{"formula": "GdNb6Sn5", "sg": "R-3m", "xc": "PBE+U", "formation energy [eV per atom]": -0.31}
{"formula": "ordered Hg0.75Zn0.25S0.25Se0.75", "sg": "R3m, rhombohedral", "xc": "PET-OMat-S (machine-learned potential)", "formation energy [eV per atom]": -0.30}
{"formula": "ordered In0.5Al0.5N", "sg": "Cm, monoclinic", "xc": "DFT-PBEsol", "formation energy [eV per atom]": -0.65}
{"formula": "D022 VAl3", "sg": "I4/mmm", "xc": "LAK", "formation energy [eV per atom]": -0.36, "measured": "formation enthalpy = -111 kJ/mol (at 298 K, by calorimetry)"}
{"formula": "LiGa2As2", "sg": "Cmmm, orthorhombic", "xc": "DFT-PBE", "remark": "doubtful: it includes the strain energy of another functional's geometry", "formation energy [eV per atom]": 0.03}
{"formula": "ordered W0.75Mo0.25STe", "sg": "P3m1, trigonal", "xc": "DFT (LDA)", "remark": "doubtful: it includes the strain energy of another functional's geometry", "formation energy [eV per atom]": -0.57}
{"formula": "ordered PbSi0.25Ge0.75", "sg": "Pm, monoclinic", "xc": "DFT-PBE", "formation energy [eV per atom]": 0.32}
{"formula": "TiPdGe", "sg": "P-62m, hexagonal", "xc": "DFT (LDA)", "formation energy [eV per atom]": -0.76}